When Nb2Se3Te (space group P-6m2) is calculated with r2SCAN+D3(BJ), the volume is 23 Å³/atom. When CdAgCl3 (space group P-31m) is calculated with r2SCAN, the volume is 25 Å³/atom. We ran PET-OMat-S (machine-learned potential) on FePt2Ni (space group P4/mmm) and found that its volume is 14 Å³/atom. We ran HSE06 on Hf2OSe (space group R3m) and found that its volume is 15 Å³/atom. When Hg2SnGeAs3P (space group P1) is calculated with PET-MAD-S 1.6 (machine-learned potential), the volume is 26 Å³/atom. We ran LDA on CsRbK4Te2H2 (space group I4/mmm) (-1.5% uniaxial strain along [110]) and found that its volume is 30 Å³/atom. When ZrMn2O6 (space group P-31m) is calculated with SevenNet-0 (machine-learned potential) (remark: not the ground state), the volume is 11 Å³/atom. When Al (space group P-62m) is calculated with PBEsol, the volume is 17 Å³/atom. Measurements on Al (Fm-3m) find a volume of 16.60 Å³/atom (diffraction). When GeSn4C (space group Cm) is calculated with HSE06, the volume is 25 Å³/atom. We ran SG4 on Cd2Zn4S3Te3 (space group P3m1) and found that its volume is 25 Å³/atom. When barium metaniobate (space group Pbam) is calculated with r2SCAN, the volume is 14 Å³/atom. In experiments on BaNb2O6 (P21/c), the volume is 13.86 Å³/atom (diffraction). When YTiIrZn (space group F-43m) is calculated with PBEsol+SOC, the volume is 18 Å³/atom.